Simulation summary

crystal; space group; system; method; remark; result; lab value
B2 AlSc; Pm-3m, cubic; -; optB88-vdW; without LO-TO splitting; ω_max(Γ) 267 cm^-1; -
Y3Na3Se5S; Cm, monoclinic; at 1 GPa; DFT (r2SCAN); -; ε_s 12.4; -
NbSiC2; Pm, monoclinic; -; DFT-LDA; -; formation energy per atom 0.10 eV/atom; -
AlGa3N4; P-43m, cubic; +2% biaxial strain in the (110) plane; HSE06@PBE; -; calculated direct gap E_g,dir 3.447 eV; AlGa3N4 (alloy, P63mc): band gap = 3.95 eV (film, 106 nm, 300 K, spectroscopic ellipsometry)
TiSn3S8; R-3m; +2% uniaxial strain along [1-100]; SevenNet-l3i5 (machine-learned potential); -; atomic volume 23.7 Å³/atom; -
zinc-blende GaAs; -; -1.5% biaxial strain in the (001) plane; rSCAN; -; "strain energy per atom 4.199 meV atom⁻¹; half-trace of the in-plane stress tensor (compression negative) -1.988 GPa"; -
MgCdZn2O4; P3m1; +2.25% biaxial strain in the (0001) plane, other dimensions held; DFT (r2SCAN); -; "strain energy per atom 10.43 meV atom⁻¹; half-trace of the in-plane stress tensor (compression negative) 5.658 GPa"; -
LuScSi2O7; C2; at 8 GPa; PW91; -; CBM effective mass 2.09 m₀; -
TaWS2Se2; P-6m2, hexagonal; -; MS2; -; density of states within about 0.2 eV of the Fermi energy 0.438 states/eV per atom; -
zinc-blende AlAs; F-43m, cubic; +1.5% biaxial strain in the (001) plane, other dimensions held; GFN1-xTB (tight binding); -; "strain energy per atom 4.249 meV atom⁻¹; half-trace of the in-plane stress tensor (compression negative) 2.009 GPa"; -
GaInSe2; -; free-standing 2D crystal, +2% biaxial strain in its plane; DFT (PBEsol); -; E_vac − E_CBM 4.44 eV; -
TiZrPbSrO6; F-43m, cubic; +3.6% biaxial strain in the (001) plane; PET-OMat-S+D3(BJ) (machine-learned potential); -; "strain energy per atom 33.28 meV atom⁻¹; half-trace of the in-plane stress tensor (compression negative) 10.44 GPa"; -
cubic AlN; F-43m, cubic; +2.4% uniaxial strain along [111]; PBE0; -; calculated band-gap energy 5.18 eV; unstrained AlN (zinc blende, F-43m): band gap = 5.34 eV (indirect)
Pd3MoSi4; Pm, monoclinic; at 8 GPa; DFT (PBE); -; atomic volume 14.3 Å³/atom; -
PtSTe; P3m1; -; PBE+D3(BJ); -; "density of states within about 0.2 eV of the Fermi energy 0.256 states/eV per atom; intraband plasma frequency ω_p (isotropic average) 3.110 eV; intraband plasma energy for polarisation parallel to the c axis 2.720 eV; bulk resistivity × MFP, directional mean 27.83 10⁻¹⁶ Ω m²; product of resistivity and electron mean free path along the c direction 29.81 10⁻¹⁶ Ω m²"; -
LiBSe2; P3m1, trigonal; +1.5% biaxial strain in the (0001) plane; MACE-MPA-0 (machine-learned potential); -; atomic volume 19.2 Å³/atom; -
Sn3SrBa2O9; Cmmm, orthorhombic; -; DFT (r2SCAN); doubtful; directionally averaged hole effective mass (harmonic mean) 1.041 m₀; -
HfAl2SrO6; Imm2, orthorhombic; +1.6% biaxial strain in the (001) plane, other dimensions held; MACE-MPA-0 (machine-learned potential); -; "strain energy per atom 5.910 meV atom⁻¹; half-trace of the in-plane stress tensor (compression negative) 5.359 GPa"; -
Au3Eu; Fm-3m, cubic; -; DFT (PBEsol); -; magnetization M 1.68 Bohr magnetons per atom; -
Sn3InCoEu; Cmmm, orthorhombic; -; PBE+U; -; maximum local spin moment 6.750 Bohr magnetons; -
WTaSe4; P-6m2, hexagonal; -0.75% uniaxial strain along [11-20]; PBE+D3(BJ); -; atomic volume 20.3 Å³/atom; -
Pb3WS6; Fm-3m; -; PET-OMat-S (machine-learned potential); -; atomic volume 26.2 Å³/atom; -
Na4Br3Cl; Pm-3m, cubic; -; DFT (PBE); -; formation energy per atom -1.69 eV/atom; -
PtPbBr6; R-3m, rhombohedral; -; DFT (PBE); -; CBM effective mass 0.52 m₀; -